Q: What does r2SCAN meta-GGA give for B1 caesium hydride?
A: The ΔHf is -0.26 eV per atom.
Measurements on it find a formation enthalpy of -55 kJ/mol, or -0.285 eV/atom.

Q: What does MS2 give for 3R-zirconium(II) chloride?
A: The ΔHf is -1.82 eV per atom.
As measured, ZrCl2 (phase not stated) has a formation enthalpy of -120 kcal/mol (single crystal, 298.15 K).

Task: estimate the r²SCAN0 result for CuCaP₂O₇ (P2₁/c).
Answer: ΔHf -2.54 eV per atom

Task: estimate the DFT-LDA result for CsGdZnTe3 (Cmcm).
Answer: ΔHf -1.10 eV per atom

Task: estimate the DFT-LDA result for Dy3Ga5O12 (Ia-3d).
Answer: ΔHf -2.91 eV per atom

Task: estimate the DFT-LDA result for cobalt monoboride (CoB) (Pnma).
Answer: ΔHf -0.52 eV per atom

Q: What does HSE06 hybrid DFT give for caesium bismuth bromide perovskite?
A: The ΔHf is -1.36 eV per atom.

Task: estimate the SCAN result for MoPt2-type Pt₂V.
Answer: ΔHf -0.73 eV per atom
Experimentally, it has a formation enthalpy of -111.6 kJ/mol (direct synthesis calorimetry at 1473 K).

Task: estimate the BLYP result for rock-salt EuS (Fm-3m).
Answer: ΔHf -2.24 eV per atom
When EuS (Fm-3m) is measured, the formation enthalpy is -106.7 kcal/mol (298 K).

Task: estimate the vdW-DF-cx result for alpha-tin(II) oxide.
Answer: ΔHf -1.36 eV per atom
When SnO (P4/nmm) is measured, the formation enthalpy is -1.481 eV/atom (298 K).

Q: What does DFT (PBE) give for UN (Fm-3m)?
A: The ΔHf is -1.31 eV per atom.
In experiments on it, the formation enthalpy is -294.6 kJ/mol (298 K).

Q: What does revPBE+D3 give for monoclinic samarium orthoniobate?
A: The ΔHf is -3.07 eV per atom.

Task: estimate the revPBE result for TbRbSe₂ (R3̄m).
Answer: ΔHf -1.70 eV per atom

Task: estimate the HSE06+D3 result for lillianite Bi₂Pb₃S₆.
Answer: ΔHf -0.51 eV per atom

Task: estimate the optB88-vdW result for europium diselenide (EuSe₂) (I4/mcm).
Answer: ΔHf -1.45 eV per atom

Q: What does HSE06 hybrid DFT give for Au₂Ho (I4/mmm)?
A: The ΔHf is -0.90 eV per atom.

Q: What does HSEsol give for zircon-type ytterbium vanadate?
A: The ΔHf is -3.04 eV per atom.

Task: estimate the revPBE result for L21 GaFeCo₂.
Answer: ΔHf -0.22 eV per atom
When GaFeCo2 (Fm-3m) is measured, the formation enthalpy is -103 kJ/mol (give or take 0.027, at 298 K, by direct synthesis calorimetry).

Q: What does HSE06+D3 give for EuKPSe₄ (P2₁/m)?
A: The ΔHf is -1.16 eV per atom.

Task: estimate the rev-vdW-DF2 result for Ca(OH)2 (P-3m1).
Answer: ΔHf -1.98 eV per atom
Experimentally, it has a formation enthalpy of -235.8 kcal/mol, or -2.045 eV/atom (portlandite, 298 K).

Q: What does SCAN give for rock-salt SrTe (Fm-3m)?
A: The ΔHf is -1.93 eV per atom.

Q: What does optB86b-vdW give for lutetium nickel borocarbide (LuNi₂B₂C) (I4/mmm)?
A: The ΔHf is -0.53 eV per atom.

Q: What does DFT (PBE) give for NiYC₂ (Amm2)?
A: The ΔHf is -0.35 eV per atom.

Q: What does HSE06+D3 give for scheelite SrWO4 (I41/a)?
A: The ΔHf is -2.69 eV per atom.
In the lab, it shows a formation enthalpy of -1639 kJ/mol, or -2.832 eV/atom (298 K, Barin's thermochemical tables).